| compound | symmetry | case | theory | remark | result | lab value |
|---|---|---|---|---|---|---|
| ordered LuAl₀.₅Ga₀.₅WO₆ | P-3, #147 | - | DFT (LDA) | - | calculated direct gap E_g,dir 3.407 eV | - |
| CsNaAsH | P3m1 | - | DFT-PBEsol | doubtful | low-frequency dielectric constant 10 | - |
| ordered Sn₀.₈Ge₀.₂S | I4, #79 | - | SevenNet-l3i5 (machine-learned potential) | - | formation energy per atom -0.4 eV per atom | - |
| Pt₂AgAu | P2/m, #10 | - | SevenNet-0 (machine-learned potential) | - | Hill-averaged shear modulus G_H 32.67 GPa; E_Hill 92.21 GPa; ν_VRH 0.411; isotropic aggregate V_P 3.537 km/s; isotropic aggregate V_S 1.373 km/s; Debye temperature Θ_D from the average sound velocity 181.5 K | - |
| Cd₃Hg₃Se₂Te₂S₂ | Cm, #8 | - | DFT (r2SCAN) | - | formation energy per atom -0.5 eV per atom | - |
| L12 Pt₃Al | - | -0.8% (110) biaxial strain | DFT (r2SCAN) | - | calculated density 17.43 g/cm³; mean nearest-neighbor separation 2.728 angstrom; shortest bond length from Al to its first coordination sphere 2.728 angstrom; largest Al–ligand distance in the first coordination shell 2.770 angstrom; strain along the (110) plane normal 0.733 % | unstrained Pt3Al (phase not stated): density = 17.453 g/cm³ (X-ray) |
| YGaSe₂ | R-3m, #166 | - | TASK | - | reciprocal of the direction-averaged inverse hole effective mass 0.228 mₑ | - |
| lautite (CuAsS) | - | - | PET-OMat-S (machine-learned potential) | - | volume 20 A^3/atom | volume = 19.37 Å³/atom (diffraction) |